Zr8N5 (space group P-4m2) was studied in DFT (r2SCAN), where its average volume per atom equals 15.0 Å³ per atom.
V4RuRh2Pt (space group Pm) was studied in DFT (r2SCAN), where its average volume per atom equals 13.6 Å³ per atom.
Cd(IO3)2 (space group I-4) was studied in r²SCAN+rVV10, where its average volume per atom equals 15.3 Å³ per atom. Experiment gives Cd(IO3)2 (P212121) a volume of 15.86 Å³/atom (diffraction).
Within DFT (r2SCAN), ordered Na<sub>0.5</sub>Li<sub>0.5</sub>ScO<sub>2</sub> (space group R-3m) is found to have an average volume per atom of 10.8 Å³ per atom.
Within r²SCAN+rVV10, PIBr<sub>4</sub> (space group R-3m) is found to have an average volume per atom of 38.8 Å³ per atom.
GdNiIn (space group P-62m) was studied in DFT (r2SCAN), where its average volume per atom equals 20.4 Å³ per atom.
RhIn<sub>2</sub> (space group Fddd) was studied in DFT (r2SCAN), where its average volume per atom equals 19.8 Å³ per atom.
TlSrOBr (space group P2<sub>1</sub>/m) was studied in r²SCAN+rVV10, where its average volume per atom equals 28.2 Å³ per atom.
Within DFT (LDA), Zn<sub>2</sub>GaSe<sub>3</sub>Br (space group P1) is found to have an average volume per atom of 23.2 Å³ per atom.
Within hybrid DFT (HSE06), Eu<sub>2</sub>BeSiF<sub>2</sub> (space group R3m) is found to have an average volume per atom of 18.7 Å³ per atom.
Ca<sub>4</sub>LaO<sub>5</sub> (space group I4/mmm) was studied in DFT (r2SCAN), where its average volume per atom equals 14.6 Å³ per atom.
CaAl<sub>2</sub>Si<sub>2</sub> (space group P-3m1) was studied in r²SCAN+rVV10, where its average volume per atom equals 20.9 Å³ per atom. Experimentally, CaAl2Si2 (P-3m1) has a volume of 21.11 Å³/atom (diffraction).
Within DFT (r2SCAN), ThTa<sub>9</sub> (space group P4/nmm) is found to have an average volume per atom of 19.4 Å³ per atom.
La<sub>2</sub>Ni<sub>2</sub>Si (space group I4/mmm) was studied in DFT (r2SCAN), where its average volume per atom equals 21.3 Å³ per atom.
AcMgSi (space group I4/mmm) was studied in DFT (r2SCAN), where its average volume per atom equals 26.9 Å³ per atom.
TaSbAs (space group P4/nmm) was studied in DFT (r2SCAN), where its average volume per atom equals 19.9 Å³ per atom.
Within DFT (r2SCAN), ZrIn<sub>2</sub> (space group I4<sub>1</sub>/amd) is found to have an average volume per atom of 22.1 Å³ per atom.
Within DFT-PBEsol, MgAs<sub>2</sub>O<sub>6</sub> (space group C2/c) is found to have an average volume per atom of 12.9 Å³ per atom.
Within r²SCAN+rVV10, layered perovskite LiLaTiO<sub>4</sub> is found to have an average volume per atom of 12.1 Å³ per atom. Measurements on it find a volume of 12.28 Å³/atom (diffraction).
A15 Nb<sub>3</sub>Rh was studied in r²SCAN+rVV10, where its average volume per atom equals 16.9 Å³ per atom. Experiment gives it a volume of 16.73 Å³/atom (diffraction).
TaO(AsO<sub>4</sub>) (space group P4/n) was studied in DFT (r2SCAN), where its average volume per atom equals 12.4 Å³ per atom.
ZrNF (space group P2<sub>1</sub>/c) was studied in r²SCAN+D4, where its average volume per atom equals 12.6 Å³ per atom.
LuOCl (space group P4/nmm) was studied in r²SCAN+rVV10, where its average volume per atom equals 15.8 Å³ per atom.
La2GeCl2 (space group R-3m) was studied in r²SCAN+rVV10, where its average volume per atom equals 30.6 Å³ per atom.
Within DFT (r2SCAN), ScPt<sub>3</sub>B (space group P4mm) is found to have an average volume per atom of 15.0 Å³ per atom.
Y5Sn3 (space group P63/mcm) was studied in DFT (r2SCAN), where its average volume per atom equals 28.6 Å³ per atom. Measurements on it find a volume of 28.03 Å³/atom (diffraction).
Within DFT (r2SCAN), NdNiGe<sub>3</sub> (space group I4mm) is found to have an average volume per atom of 18.4 Å³ per atom.
GdHTe (space group P-6m2) was studied in DFT (r2SCAN), where its average volume per atom equals 20.1 Å³ per atom.
PrNi<sub>2</sub>As<sub>2</sub> (space group P4/nmm) was studied in DFT (r2SCAN), where its average volume per atom equals 16.7 Å³ per atom.
Within r²SCAN+rVV10, CrRh<sub>2</sub>Te<sub>4</sub> (space group C2/m) is found to have an average volume per atom of 22.8 Å³ per atom.
Within DFT (r2SCAN), MgMnAu5Zn3 (space group R3m) is found to have an average volume per atom of 17.1 Å³ per atom.
Within DFT-PBE, YTc2 (space group P63/mmc) is found to have an average volume per atom of 18.5 Å³ per atom. In the lab, YTc2 (P63/mmc) shows a volume of 18.43 Å³/atom (diffraction).